Calculations on CsCuO2 in Cmcm (temperature: 600, bands: hse06, carriers: holes, doping: 19) with perturbation theory (r2SCAN+U) yield an electronic permittivity, as AMSET was given it of 3.7.
With r2SCAN, we obtain for ZnTi3N in No. 221 a formation energy of -0.98 eV/atom.
With r2SCAN, we obtain for tetrataenite (NiFe) a largest atomic moment of 2.95 μB, a magnetisation of 1.84 T, a size of the spin polarisation at Fermi level of 55 % and a lead of parallel spins over the best other order of 136 meV per magnetic atom. In the lab, Fe0.5Ni0.5 (alloy, Fm-3m) shows an ordered moment of 2.6 μB (for Fe, neutron diffraction and magnetometry). In the lab, NiFe (Fm-3m) shows a saturation magnetisation of 1.596 T (298 K).
With r2SCAN+U, we obtain for W3Mg2O8 in No. 186 (temperature: 300) a lattice thermal conductivity along c at 300 K by the Boltzmann equation in r2SCAN+U of 11.38 W/(m K).
With r2SCAN, we obtain for CuSrBS4 in No. 82 a formation energy of -0.88 eV/atom.
Calculations on Sn2Al7GeSiSb7 in No. 156 with r2SCAN+rVV10 yield a lattice thermal conductivity along a at 300 K by the Boltzmann equation in r2SCAN of 40.37 W/(m K), a lattice thermal conductivity along b at 300 K by the Boltzmann equation in r2SCAN of 40.37 W/(m K), a lattice thermal conductivity along c at 300 K by the Boltzmann equation in r2SCAN of 30.64 W/(m K), a free path beyond which half of the heat is carried at 300 K by the Boltzmann equation in r2SCAN of 546.6 nm, a mean lattice thermal conductivity with one isotope of each element at 300 K by the Boltzmann equation in r2SCAN of 39.07 W/(m K) and a share of the heat-carrying phonons' scattering that is by four-phonon collisions at 300 K by the Boltzmann equation in r2SCAN of 16.0 %.
With r2SCAN+rVV10, we obtain for Zn3SbTe2 in No. 156 a spin polarisation of the current, negative for the minority spin of 0.00 %, a root-mean-square Fermi velocity of 5.28 10⁵ m/s, a lowest plasma frequency of any direction of 1.92 eV, a resistivity times mean free path of 34.6 10⁻¹⁶ Ω m², a resistivity times mean free path, along the best axis of 27.4 10⁻¹⁶ Ω m² and a resistivity times mean free path, along the worst axis of 72.4 10⁻¹⁶ Ω m².
With r2SCAN, we obtain for TaMg2LaN4 in No. 121 a shear modulus of 53 GPa and a Young's modulus of 139 GPa.
Calculations on a (100)-oriented surface of WVTi2 in No. 216 with r2SCAN yield a surface energy of 2.25 J/m2.
Calculations on Ti7Mg14O12N9 in No. 164 with PBEsol yield a density of 4.18 g/cm³, an energy above competing phases of 5 meV/atom and a states at Fermi level of 0.14 per eV per atom.
Calculations on In10CdCo5 in No. 6 with r2SCAN yield a formation energy of 0.09 eV/atom.
With r2SCAN, we obtain for RuLuSi3 in No. 10 a shear modulus of 67 GPa and a Young's modulus of 171 GPa.
Calculations on cubic BP with HSE06+D3 yield a calculated band gap of 1.91 eV. Measurements on it find a band gap of 2.0 eV (adamantine, 300 K).
Calculations on Sn3Mg in No. 221 with r2SCAN yield a spin polarisation of the current, negative for the minority spin of 0.00 %, a lowest plasma frequency of any direction of 7.28 eV, a highest plasma frequency of any direction of 7.28 eV, a resistivity times mean free path of 12.0 10⁻¹⁶ Ω m², a resistivity times mean free path, along the best axis of 12.0 10⁻¹⁶ Ω m² and a resistivity times mean free path, along the worst axis of 12.0 10⁻¹⁶ Ω m².
With PBEsol, we obtain for Ni20Mg3B6 in No. 225 a volume of 9.8 Å³/atom. When it is measured, the volume is 10.18 Å³/atom (diffraction).
Calculations on a (102)-oriented surface of Cd2Au2Cs in No. 139 with r2SCAN+rVV10 yield a work function of 2.96 eV.
Calculations on a (211)-oriented surface of Mn3NiN4 in No. 221 with r2SCAN yield a work function of 5.02 eV.
With r2SCAN+rVV10, we obtain for the (010) surface of Cs2SnBr2F2 in Pnma an ionization potential of 5.71 eV.
With anisotropic Eliashberg theory in PBEsol, we obtain for LaBi2 in C2/m a superconducting temperature by anisotropic Eliashberg theory of 0.1 K.
With r2SCAN, we obtain for Cu7Be6 in R-3m (spin-orbit: if heavy) a logarithmic mean energy of the phonons that couple of 27.9 meV, a London penetration depth without defects in r2SCAN, with any correction for spin-orbit coupling of 48 nm, a coherence length without defects in r2SCAN, with any correction for spin-orbit coupling of 1085 nm and a product of λ and the phonons' mean square energy in r2SCAN, with any correction for spin-orbit coupling of 665 meV².
With r2SCAN+rVV10, we obtain for BiLa4Se3 in No. 221 a formation energy of -1.98 eV/atom.
With r2SCAN, we obtain for Li12Ca2La2Te3 in R-3m a volume of 25.8 Å³/atom.
Calculations on VCrSr2O6 in No. 225 with r2SCAN+U yield a shear modulus of 115 GPa and a Young's modulus of 286 GPa.
With r2SCAN, we obtain for pyrite-type NiSe2 in No. 205 a bulk modulus of 77 GPa.